Computed values

PET-OMAD-S (machine-learned potential) gives rhombohedral In5B2Sb3As4 (space group R3m, #160) a heat of formation of 0.19 eV/atom. HSE06 predicts that orthorhombic strontium disulfide (space group Immm, #71) has a heat of formation of -1.47 eV/atom. LDA gives Mg2Cd2Hg2TeS5 (space group C2) (-1.5% uniaxial strain along [010]) a calculated E_g of 0.60 eV. r2SCAN predicts that Cs2RbKCl4 (space group P2/m) has a mean Cl–neighbor distance (6 nearest neighbors) of 3.368 angstrom. rev-vdW-DF2 predicts that Ga2BP3 (space group Cmc21) (-0.75% uniaxial strain along [010]) has a calculated E_g^dir of 1.493 eV. PET-OMAD-S (machine-learned potential) predicts that orthorhombic SnSi5 (tin silicide) (space group Imm2, #44) (-1.5% uniaxial strain along [001]) has an atomic volume of 21.9 Å³/atom. LAK gives orthorhombic W-Al compound WAl2 (space group Cmcm, #63) a heat of formation of -0.14 eV/atom. HSE06+D3(BJ) gives trigonal Zr2SnS5Se (space group P3m1, #156) (at 2 GPa) a calculated E_g of 0.96 eV. HSE06+D3 gives rhombohedral tungsten disulphide an atomic volume of 18.0 Å³/atom. As measured, WS2 (R3m) has a volume of 17.74 Å³/atom (diffraction). r2SCAN gives monoclinic lead sesquioxide (space group P21/c, #14) a minimum distance from Pb to its nearest neighbors of 2.114 angstrom and a first-shell Pb bond distance (max.) of 3.058 angstrom. RPA@r²SCAN gives Ni2In-type calcium fluoride an E − E_fluorite of 207.0 meV per atom. PET-OMat-S (machine-learned potential) gives tetragonal Ba-Sr-Sn compound BaSrSn (space group P4/nmm, #129) a bulk modulus B of 20 GPa. HSE06 gives orthorhombic ordered In0.6Ga0.4P (space group Imm2, #44) a calculated E_g^dir of 1.737 eV. rVV10 predicts that rhombohedral titanium sesquisulfide (space group R-3m, #166) (remark: doubtful: it relaxed to a cell whose proportions differ from the given one's by over 8%) has a lowest zone-center optical phonon frequency (negative if imaginary) of 98.39 cm^-1. G0W0+BSE predicts that tetragonal ordered CsNa0.5Li0.5Se (space group P-4m2, #115) has a refractive index at 589 nm including excitonic effects of 2.135. MGGAC gives tetragonal lithium gallium oxide (space group I-42d, #122) a calculated E_g^dir of 4.292 eV. In the lab, LiGaO2 (Pna21) shows a band gap of 5.2 eV.